Simulation summary

| crystal | space group | method | remark | result | experiment |
|---|---|---|---|---|---|
| C15 YIr<sub>2</sub> | - | r2SCAN meta-GGA | - | volume 17.9 Å3/atom | volume 17.58 Å³/atom (diffraction) |
| NiRh<sub>4</sub>Ge<sub>2</sub> | R-3m | r2SCAN meta-GGA | - | volume 14.1 Å3/atom | - |
| La<sub>5</sub>V<sub>3</sub>O<sub>7</sub>S<sub>6</sub> | Pmmn | r2SCAN meta-GGA | - | volumetric mass density 5.45 g/cm^3; ΔE vs. competing phases -17 meV atom⁻¹; cohesive energy per atom 6.19 eV atom⁻¹; total density of states (TDOS) at E<sub>F</sub> 0.31 per eV per atom | - |
| ErCoGa | Pnma | DFT (PBEsol) | - | volumetric mass density 9.86 g/cm^3; total density of states (TDOS) at E<sub>F</sub> 0.65 per eV per atom | - |
| sulvanite-type Cu<sub>3</sub>VTe<sub>4</sub> | - | DD-r2SCANH with spin-orbit coupling | - | calculated band gap 1.06 eV | - |
| RbIn | R-3m | r2SCAN meta-GGA | the magnetic order is undecided | maximum on-site magnetic moment 0.01 μ_B; magnetic polarization J 0.01 T; absolute value of the spin polarization at E<sub>F</sub> 14 % | - |
| ErFeIr | Imma | r2SCAN meta-GGA | - | modulus of rigidity 67 GPa; Young's modulus (Y) 177 GPa | - |
| wurtzite-stannite Li<sub>2</sub>CdGeS<sub>4</sub> | - | DD-RSH-CAM with spin-orbit coupling | - | calculated excess of the smallest direct bandgap over the fundamental bandgap at the DD-RSH-CAM level 0.00 eV | - |